Simulation summary

When BeCuAgSnTe4 [I-4, #82] is calculated with PBEsol, the volume is 28 Å³/atom.
We ran MACE-MPA-0 (machine-learned potential) on VRh [Pm-3m, #221] (remark: doubtful: the cell is unstable against strain in DFT) and found that its elastic constant C11 is 55.86 GPa, its elastic constant C12 is 203.4 GPa and its elastic constant C44 is 76.00 GPa.
When Na2TeBr4I2 [C2/m, #12] is calculated with PBEsol, the calculated band gap is 1.7 eV.
We ran r2SCAN on Ir5Cd [P4/mmm, #123] and found that its lowest optical phonon at the zone centre (negative if imaginary) is 64.06 cm⁻¹.
When K2CaIBr3 [Cm, #8] (+3% uniaxial strain along [010], other dimensions held) is calculated with r2SCAN (remark: without LO-TO splitting), the top optical phonon is 198 cm-1.
When CaIn3Al [I4mm] (at 2 GPa) is calculated with r2SCAN+D3(BJ)+SOC, the density of states within about 0.2 eV of the Fermi level is 0.222 states/eV per atom.
When Nb11Os [Immm] (at 6 GPa) is calculated with r2SCAN (remark: without LO-TO splitting), the top optical phonon is 250 cm-1.
When HgZn3S3Te [R3m, #160] (-1.6% uniaxial strain along [1-100]) is calculated with r2SCAN (remark: doubtful: the cells may differ in a second way, such as a distortion that only some of them made, so their differences needn't come from the stated change; without LO-TO splitting), the top optical phonon is 328 cm-1.
When Pt2AgCu [P4mm, #99] is calculated with EAM (force field), the lowest optical phonon at the zone centre (negative if imaginary) is 84.64 cm⁻¹.
We ran PBEsol on ScAlN2 [Cmmm, #65] (remark: doubtful: the cell and its end members may not have kept one structure) and found that its energy of mixing from AlN and ScN in the P42/mnm structure is 84.89 meV/atom.
We ran r2SCAN+D3(BJ) on rhombohedral Bi2Te3 [R-3m] (-1.2% uniaxial strain along [1-100]) (remark: without LO-TO splitting) and found that its top optical phonon is 147 cm-1. In experiments on unstrained Bi2Te3 (R-3m), the highest zone-centre phonon is 137.6 cm⁻¹ (4 K, Raman scattering).
When KTlH2Cl4 [I422, #97] is calculated with HSE06, the calculated smallest direct gap is 5.288 eV and the hole mass (harmonic mean over directions) is 0.740 m_e.
We ran PBEsol+D4 on wurtzite gallium(III) phosphide [P63mc, #186] and found that its static permittivity is 12. Experimentally, GaP (cubic, F-43m) has a static permittivity of 11.1.
We ran PET-OMat-S (machine-learned potential) on Cu2CdPbS2Se2 [Fmm2] (remark: without LO-TO splitting) and found that its top optical phonon is 263 cm-1.
We ran r2SCAN on Cd2Hg2ZnTe5 [R3m, #160] (remark: without LO-TO splitting) and found that its top optical phonon is 180 cm-1.
When Ir2Cu2Pd [R-3m, #166] is calculated with r2SCAN, the lowest optical phonon at the zone centre (negative if imaginary) is 56.22 cm⁻¹.